Calculated properties

1. Ga3P2As (P3m1), +2.25% uniaxial strain along [0001]: DFT-PBEsol volume 21.7 Å³/atom
2. Te2MoS9 (Cmmm): PET-MAD-S 1.6 (machine-learned potential) volume 28.0 Å³/atom
3. Pd4Se3S5 (R3), +2% biaxial strain in the (10-10) plane: DFT-PBEsol volume 18.1 Å³/atom
4. W2MoReSe8 (Pm), +2.4% uniaxial strain along [100]: optB88-vdW volume 22.1 Å³/atom
5. PtNiSi (F-43m), +1.5% biaxial strain in the (110) plane: DFT-PBEsol volume 13.8 Å³/atom
6. HgZnO2 (P3m1): DFT-PBEsol volume 14.1 Å³/atom
7. Zr2SiGe3N8 (Cm): AM05 volume 11.2 Å³/atom
8. Ga4PAs2Sb (P3m1): GFN1-xTB (tight binding) volume 24.8 Å³/atom
9. bct Sn (I4/mmm): DFT-PBEsol (remark: doubtful) volume 26.1 Å³/atom [observed: volume 29.51 Å³/atom (diffraction)]
10. W2ReO9 (Cmmm): DFT (LDA) volume 13.3 Å³/atom
11. Sr2GeReO6 (P-3m1): SevenNet-l3i5 (machine-learned potential) (remark: not the ground state) volume 13.7 Å³/atom
12. delta′-NbN, started as NiAs type: SevenNet-l3i5 (machine-learned potential) volume 11.1 Å³/atom [observed: volume 10.55 Å³/atom (diffraction)]